First-principles data

Q: What does PBEsol give for sodium manganese arsenide (NaMnAs) [P4/nmm] ((110) biaxial strain, ε = -1.2%)?
A: The largest atomic spin magnetic moment is 3.291 Bohr magnetons, the strain energy is 1.776 meV/atom and the average in-plane stress (tensile positive) is -1.195 GPa.
In experiments on unstrained NaMnAs (tetragonal Cu2Sb-type, P4/nmm), the ordered moment is 4 μB (powder, for Mn, neutron diffraction).

Task: estimate the PBEsol result for the Au-In-Sn compound Au3In4Sn2 [P-3m1] (P-3m1 configuration, 33% heteroatomic pairs) (remark: doubtful).
Answer: relative energy E_rel (reference: P3m1 ordering) 1.579 meV/atom

Task: estimate the PBE result for ordered In0.75Al0.25P0.5As0.5 [Pm].
Answer: formation energy -0.30 eV/atom

Q: What does PBE give for delta-MoN [P63mc] (-1.2% biaxial strain in the (0001) plane)?
A: The a-axis lattice constant is 5.684 Å, the c is 5.701 Å, the mass per unit volume is 9.157 g/cc, the mean nearest-neighbour (NN) spacing is 2.143 Å, the shortest Mo–X distance (X in the first shell) is 2.125 Å and the longest Mo–neighbour distance in the first coordination sphere is 2.222 Å.
Experiment gives unstrained MoN (hexagonal) a density of 9.2 g/cm³ (298 K). Experiment gives unstrained MoN (hexagonal, N superlattice, P63mc) a = 5.725, c = 5.608 Å.

Q: What does PBEsol give for ordered Si0.875Ge0.125 [P-43m]?
A: The K_0 is 91 GPa.

Task: estimate the PET-OMat-S (machine-learned potential) result for tantalum niobium tungsten oxide (Ta2NbWO8) [C2/m].
Answer: K_0 198 GPa

Task: estimate the PBEsol result for B11 AgTi [P4/nmm] ((001) biaxial strain, ε = +1.5%) (remark: doubtful).
Answer: mean Fermi speed 2.840 10⁵ m/s

Q: What does PBE give for ordered Ta1.5Nb0.5TiC3 [Pm]?
A: The a-axis lattice constant is 5.429 Å, the b lattice parameter is 3.141 Å, the c is 7.681 Å, the mass per unit volume is 10.19 g/cc, the mean nearest-neighbour (NN) spacing is 2.196 Å and the lattice parameter β (conventional cell) is 90.01 degrees.

Q: What does r2SCAN give for RhCu [Cm] (remark: doubtful: it includes the strain energy of another functional's geometry)?
A: The relative energy E_rel (reference: P-6m2 ordering) is -32.15 meV/atom.

Task: estimate the PBEsol result for Cd2SeTe [P3m1] (-0.8% biaxial strain in the (0001) plane).
Answer: computed energy gap 0.15 eV

Q: What does PBEsol give for Pb2CuTeO6 [I4/m] (remark: doubtful: the gap is so narrow that the bands may be inverted)?
A: The m_h* (harmonic average over directions) is 1.107 m_0.

Q: What does SevenNet-0 (machine-learned potential) give for strontium gallium hafnium oxide (SrGa2HfO6) [Imm2]?
A: The lowest zone-center optical phonon frequency (negative if imaginary) is -181.4 1/cm.

Q: What does SevenNet-0 (machine-learned potential) give for the Mn-Fe-Pt-Ni compound MnFePtNi5 [Immm] (uniaxial strain ε = +1% along [001])?
A: The strain energy is 0.381 meV/atom and the uniaxial normal stress (compression negative) is 1.083 GPa.

Q: What does LDA give for tin cadmium mercury selenide (SnCdHgSe3) [P3m1]?
A: The volume per atom is 30.0 A^3/atom.

Task: estimate the rev-vdW-DF2 result for tin cadmium oxide (Sn3CdO4) [C2/m].
Answer: formation energy -1.25 eV/atom

Task: estimate the MACE-MPA-0 (machine-learned potential) result for TaSiCSn [Pmn21] (remark: doubtful: it relaxed to a cell whose proportions differ from the given one's by over 8%; without LO-TO splitting).
Answer: ω_max(Γ) 708 1/cm